Within G₀W₀@PBE, wurtzite CdS (geometry from r2SCAN plus rVV10 nonlocal correlation) is found to have a calculated band-gap energy of 2.2 eV. As measured, it has a band gap of 2.5 eV.
Within B3LYP, monoclinic Bi₂O₃ is found to have a cell volume per atom of 18 A^3/atom. Measurements on it find a volume of 16.47 Å³/atom (diffraction).